Simulation summary

Sr(SH)Br (space group P6₃mc)
functional: HSE06
calculated lowest direct bandgap: 5.11 eV

Lu₂MnS₄ (space group Fd3̄m)
functional: r2SCAN
calculated energy band gap: 1.98 eV

Hf₆C (space group P3̄1m)
functional: PBEsol
formation energy per atom: -0.25 eV/atom

chalcopyrite MgSiN2 (space group I-42d)
functional: r2SCAN+U, scaled to measurement
Mn²⁺ luminescence energy from r2SCAN+U: 1.99 eV

CeMgN2 (space group R-3m)
functional: r2SCAN
shear elastic modulus: 61 GPa
E-modulus: 159 GPa

ordered Sr₀.₂₅Ca₁.₇₅MgO₃ (space group P3m1)
functional: revTPSS
formation energy per atom: -2.82 eV/atom

Pb15FeS48 (space group Cm)
functional: r2SCAN+rVV10
remark: the magnetic order is undecided
maximum local moment m_max: 3.36 μB
magnetisation μ0M: 0.03 T
energy change from FM to the most stable non-FM ordering: -1 meV per magnetic atom

clinopyroxene ZnSiO₃(010) surface (space group C2/c)
functional: r2SCAN
E_vac − E_VBM: 7.37 eV

TaV₂C(130) surface (space group Cmcm)
functional: r2SCAN+rVV10
γ_surf: 3.45 J m-2

Er4SiSe3 (space group I4/mmm)
functional: r2SCAN+rVV10
remark: 4f moments left out
magnetic moment: 0.00 Bohr magnetons per atom

α-La₂S₃
functional: HSE06
magnetic moment: 0.00 Bohr magnetons per atom

GdIn (space group P4/mmm)
functional: r2SCAN
average volume per atom: 26.9 Å^3/atom
observed: volume = 26.70 Å³/atom (diffraction)

Nb₃Te₄ (space group P6₃/m)
functional: LDA
⟨γ⟩_Wulff: 0.752 J m-2
percentage of total facet area from the dominant form in the equilibrium morphology: 48 %
Wulff shape flatness: 1
degree of elongation of the equilibrium particle shape: 1.34
sphericity of the equilibrium crystal shape: 0.94
formation energy of a 5 nm nanoparticle: -0.349 eV/atom

CuCo₄GaO₈ (space group F4̄3m)
functional: r2SCAN
average volume per atom: 9.3 Å^3/atom

SrSbSe2F (space group P4/nmm), interstitial Na
functional: a hydrogen-like model (on r2SCAN+rVV10's band mass)
remark: a hydrogen-like estimate
donor level below the CBM: 0.00 eV
depth ΔE of the deepest defect level from the closer of Ec and Ev: 0.00 eV

V3B4 (space group Immm), (112) surface
functional: r2SCAN
γ_surf: 3.05 J m-2

La₄PtO₈(111) surface (space group C2/m)
functional: r2SCAN+U+rVV10
γ_surf: 1.06 J m-2

cubic CaAuBi
functional: HSE06 with spin-orbit coupling
energy gap Eg from HSE06 with spin-orbit interaction: 0.00 eV
E_inv (HSE06, negative for inverted bands): -2.46 eV

Pb₃₁SbSe₃₂ (space group R3m)
functional: r2SCAN+rVV10
ρ: 8.13 g/cm^3
formation energy with respect to competing phases: 13 meV atom⁻¹
cohesive energy of the solid: 3.52 eV/atom
total density of states (TDOS) at EF: 0.11 per eV per atom

CuGaOS (space group P2₁/c), interstitial Co
functional: r2SCAN, against HSE06's band edges
donor level below the CBM: 0.25 eV
depth ΔE of the deepest defect level from the closer of Ec and Ev: 0.25 eV

ErBi₁₇Sc₆O₃₆ (space group P1), treated as non-magnetic
functional: r2SCANh
average volume per atom: 15.9 Å^3/atom

VMo₅B₄ (space group P4/m)
functional: r2SCAN
formation energy per atom: -0.51 eV/atom

CaNiIn4 (space group Cmcm), no spin
functional: r2SCAN+rVV10
average volume per atom: 22.0 Å^3/atom
observed: CaNiIn4 (Cmcm): volume = 22.13 Å³/atom (diffraction)

Cu2In2SeS3 (space group C2)
functional: an optimally tuned hybrid (PBE-based)
tuned SR EXX fraction: 25.2 %
second central moment of the Wannier function used in the tuning procedure: 4.49 Å²